Calculations on trigonal HfTe2 in P-3m1 (-1.5% uniaxial strain along [1-100]) with r²SCAN+rVV10 yield a calculated band gap E_g of 0.00 eV.

With DFT (PBEsol), we obtain for hexagonal RuCo2Ni in P-6m2 a DOS within ~0.2 eV of E_F of 1.195 states/eV per atom, an average band velocity magnitude at E_F of 2.873 10⁵ m/s, a spin polarization near the Fermi level of -35.19 %, a largest local magnetic moment (spin contribution) of 1.298 Bohr magnetons, a directionally averaged bare plasma frequency of 5.613 eV and an ab-plane unscreened plasma frequency of 5.848 eV.

Calculations on tetragonal MnPtAs in P42/mmc with DFT (PBEsol) yield a DOS within ~0.2 eV of E_F of 0.428 states/eV per atom, a spin polarization near the Fermi level of -6.92 % and a largest local magnetic moment (spin contribution) of 3.891 Bohr magnetons.

With PBE+D2, we obtain for 3R-MoS2 in R3m (-3% biaxial strain in the (0001) plane) a calculated band gap E_g of 0.87 eV.

With DFT (PBE), we obtain for NiMo in Pm-3m (on the lattice of NiFe) (remark: without LO-TO splitting) a highest-frequency Γ mode without LO–TO splitting of 169 1/cm.

Calculations on monoclinic ordered Sc0.375In0.25Al0.375N in Cm (+1.5% biaxial strain in the (010) plane) with SCAN yield a hole conductivity effective mass (directional harmonic mean) of 0.520 m_0.

Calculations on L10 PtCo in P4/mmm with WC (remark: not the ground state; doubtful: the run may have ended in a false, metastable or unconverged electronic or spin state) yield a DOS within ~0.4 eV of E_F of 1.521 states/eV per atom and a largest local magnetic moment (spin contribution) of 1.528 Bohr magnetons. In the lab, it shows an ordered moment of 1.7 μB (for Co, on a powder).

Calculations on perovskite KMgF3 in Pm-3m with DFT (PBEsol) yield a cell volume per atom of 12.7 A^3/atom. Experiment gives it a volume of 12.70 Å³/atom (diffraction).